DFT results

Cd4ZnTe5 in I-4, (100) surface, 10.1 Å film; HSE06; calculated Eg 1.76 eV; vs measured: Cd0.8Zn0.2Te (alloy, F-43m): optical gap = 1.57 eV (300 K, transmission cut-on energy, optical transmission)
Ge3Se4Sn2Te in Cm, monoclinic, (010) slab, 6.1 Å thick layer; PBEsol; calculated Eg 0.37 eV
Pt3TiTeSe7 in Cm; rVV10; calculated Eg 0.00 eV
GaGeInTe3 in P3m1, trigonal, (11-20) slab, 6.3 Å thick layer; PBEsol (remark: doubtful: the gap is so narrow that the bands may be crossed or inverted); calculated Eg 0.06 eV
BaFe2Si2 in I4/mmm, tetragonal, (101) slab, 7.6 Å thick layer; HSE06; calculated Eg 0.00 eV
MoSn5 in I4/mcm, tetragonal, (100) slab, 3.6 Å thick layer; HSEsol; calculated Eg 0.00 eV
Ge2SiSn2 in C2/m, monoclinic, (110) slab, 9.7 Å thick layer; HSE06; calculated Eg 0.00 eV
CoIrScSn in F-43m, cubic; r²SCAN; calculated Eg 0.00 eV
Bi2FeO6Sn in P2_1/c, monoclinic, (010) slab, 12.0 Å thick layer; HSE06; calculated Eg 2.83 eV
Mo10Ta in C2/m, monoclinic, (110) slab, 12.4 Å thick layer; rev-vdW-DF2; calculated Eg 0.00 eV
Lu2Zr2O7 in C2/m; HISS; calculated Eg 6.60 eV
Nb5W4 in I4/mmm, tetragonal; r²SCAN; calculated Eg 0.00 eV
Cu3S5Sc3Se in P31m, trigonal; LDA; calculated Eg 0.81 eV
F8MgY2 in C2/m, monoclinic, (001) slab, 4.3 Å thick layer; HISS; calculated Eg 10.42 eV
Al12CoNi in P-1, triclinic; PBEsol; calculated Eg 0.00 eV
RbC in Pnma, (010) surface, 9.4 Å film; HISS+SOC; calculated Eg 3.59 eV
Gd2CuO4 (gadolinium copper oxide) in I4/mmm, tetragonal, (100) slab, 3.9 Å thick layer; r2SCAN+SOC; calculated Eg 0.37 eV; vs measured: bulk Gd2CuO4 (I4/mmm): band gap = 1.41 eV (powder, diffuse reflectance)
K2TlVSe4 in I-42m; r2SCAN-L; calculated Eg 1.35 eV
MgScHfFe in P4mm; WC; calculated Eg 0.00 eV
AlAu6Y in C2/m, monoclinic, (010) slab, 6.5 Å thick layer; HSE06; calculated Eg 0.00 eV
S5Se3Sn2TaTi in Pm, monoclinic; SOGGA; calculated Eg 0.00 eV
Ba6IrPt in R-3, rhombohedral, (11-20) slab, 7.6 Å thick layer; optB88-vdW; calculated Eg 0.00 eV
Ge2Ni2Sm in I4/mmm, tetragonal, (100) slab, 4.1 Å thick layer; HSE12; calculated Eg 0.00 eV
CoNi2Au3Sn6 in C2/m; HSE06; calculated Eg 0.00 eV